formula, symmetry, system, method, remark, total magnetic moment per atom [Bohr magnetons per atom], measured
Ta2WFe, P4/mmm, spins alternating (001) planes, r²SCAN, -, 0.0, -
Sr₃MgFe₂O₉ (strontium magnesium iron oxide), P3̄m1, -3% biaxial strain in the (0001) plane, PBEsol, -, 0.0, -
Co₃Ni intermetallic, P6̄m2, -, WC, -, 1.4, -
UCu₂Si₂ (uranium copper silicide), I4/mmm, -, HISS, "doubtful: the run may have ended in a false, metastable or unconverged electronic or spin state", 0.1, "net moment = 0.35 μB/atom (at 2 K, by magnetisation measurements, on a single crystal)"
ZrTaNi₂Si₄ (zirconium tantalum nickel silicide), P4mm, -, PBEsol+SOC, -, 0.1, -
C₄H₁₂Br₄FeAs, F4̄3m, +3% shear strain between [001] and [110], rVV10, -, 0.2, -
CoPt2Cu3, Pmmm, "+1.5% biaxial strain in the (001) plane, other dimensions held", WC, -, 0.4, -
Eu₂BiSb₂ (europium bismuth antimonide), Immm, -, r²SCAN, -, 2.7, -
NpP (neptunium phosphide), Fm3̄m, -, OFR2, -, 1.9, -
Fe₃Sn intermetallic, Pm3̄n, -, v2-sregTM, -, 1.9, "Fe3Sn (P63/mmc): net moment = 1.7 μB/atom (at 2 K, by SQUID magnetometry, on a single crystal)"
H₄MnO₂Cl₂, C2/m, -3% uniaxial strain along [001], LDA+U, not the ground state, 0.6, -
hexagonal FeGe, P6/mmm, +3% uniaxial strain along [0001], LAK, -, 1.2, "unstrained FeGe (cubic B20, P213): saturation moment per atom = 0.5 μB"
CoNi3, P-6m2, -, PBEsol+SOC, -, 0.9, "Co0.25Ni0.75 (alloy, fcc, Fm-3m): saturation moment per atom = 0.876 μB (298 K)"
SrCrFeP₂ (strontium chromium iron phosphide), I4̄m2, -, r2SCAN+SOC, -, 0.7, -
VPt4Se8Te2, P3m1, -, optPBE-vdW, -, 0.1, -
FeCoSi (iron cobalt silicide), Pnma, "+2.4% biaxial strain in the (010) plane, other dimensions held", HISS, -, 1.3, -